Calculated properties

PET-OMat-S (machine-learned potential) run on NbN (Fm-3m) finished: incompressibility = 269 GPa [experiment: bulk modulus = 292 GPa (single crystal, from measured single-crystal elastic constants)]
GGA-PBE run on NaLaZr2O6 (Pmma), (010) in-plane biaxial strain of +3.6%, no out-of-plane cell relaxation (remark: doubtful) finished: orientationally averaged effective hole mass (harmonic average) = 5.553 m_e
GGA-PBE run on Rh3Se8 (R-3) finished: computed band gap E_g = 0.0 eV
AM05 run on CsPbIF2 (P4/mmm) finished: formation energy from the elements = -2.0 eV/atom
GGA-PBEsol run on Li2CdGe (Fm-3m) finished: lowest zone-center optical phonon frequency (negative if imaginary) = 93.90 1/cm
MACE-MPA-0 (machine-learned potential) run on SrAl2ZrO6 (I-42m) (remark: without LO-TO splitting) finished: highest Γ-point phonon frequency = 731 1/cm
GW (G0W0 from PBE) run on orthorhombic SnSe (Pnma), +1.5% axial strain in the [100] direction (remark: doubtful: the k-points may have missed a band edge, or a crossing of bands) finished: computed band gap E_g = 0.7 eV [experiment: unstrained SnSe (orthorhombic, Pnma): band gap = 0.9 eV]
SevenNet-l3i5 (machine-learned potential) run on Li2Y (Fd-3m) finished: formation energy from the elements = 0.1 eV/atom
DFT-LDA run on MnNi (Amm2) (remark: doubtful: the average over energy may be far from the value at the Fermi level itself, and can even change the other way) finished: density of states within about 0.4 eV of the Fermi energy = 1.187 states/eV per atom
DFT-LDA run on ordered Mg0.4Hg0.6Te (Imm2), shear strain of +2.25% between the [100] and [010] directions finished: computed direct band gap = 0.193 eV
GGA-PBEsol run on ScP2S4Cl (P4/mmm) finished: formation energy from the elements = -0.6 eV/atom
AM05 run on Hf2Zr3TaN6 (P3m1), (0001) biaxial strain, ε = -4.5% finished: density of states within about 0.4 eV of the Fermi energy = 0.313 states/eV per atom, strain-induced change in total energy = 94.42 meV per atom, average in-plane stress (tensile positive) = -31.37 GPa
GGA-PBEsol run on TiNbNO3 (P21) finished: Debye temperature Θ_D from the average sound velocity = 685.8 K
PBE+U run on Li2Ni3TeO8 (R-3m) finished: formation energy from the elements = -1.5 eV/atom
r2SCAN meta-GGA run on ordered NiGe0.25Si0.75 (R3), (0001) in-plane biaxial strain of +2.4%, no out-of-plane cell relaxation finished: computed band gap E_g = 0.0 eV
r2SCAN meta-GGA run on sillimanite (Al2SiO5) (Pnma), (100) biaxial strain, ε = +1.6% finished: orientationally averaged effective hole mass (harmonic average) = 2.451 m_e, strain-induced change in total energy = 5.252 meV per atom, average in-plane stress (tensile positive) = 5.190 GPa